compound & space group & system & theory & result & expt. \\
\hline
SbAl$_{2}$P$_{2}$As & #156 & - & hybrid DFT (HSE06) & theoretical electronic band gap 0.00 eV & - \\
CsCl-type KI & - & - & DFT (r2SCAN) & effective mass of electrons 0.31 m_e & KI (rock salt, Fm-3m): electron mass = 0.54 m_e (polaron mass) \\
K2Li2TeS & Imma & - & DFT-PBEsol & transverse sound velocity v$_{t}$ of the polycrystalline aggregate 2.236 km/s; Debye temperature Θ$_{D}$ from the average sound velocity 251.3 K & - \\
damiaoite (PtIn$_{2}$) & - & - & LAK & density of states within about 0.2 eV of the Fermi energy 0.378 states/eV per atom; Fermi velocity averaged over the Fermi surface 11.47 10⁵ m/s & - \\
B1 SrTe & - & - & GLLB-SC & orientationally averaged effective hole mass (harmonic average) 0.414 m_e & - \\
fluorite-type LaH2 & Fm-3m & +1% biaxial strain in the (001) plane & DFT-PBEsol & V/N 14.7 Å³/atom & unstrained LaH2 (Fm-3m): volume = 15.00 Å³/atom (diffraction) \\
B2 ZrRu & - & -1.5% isotropic strain within the (001) plane & WC & min. optical phonon freq. at Γ (imag. as negative) 197.9 cm^-1 & - \\
zinc-blende InP & - & - & PBEsol+D3(BJ) & theoretical electronic band gap 0.75 eV & band gap = 1.35 eV (300 K) \\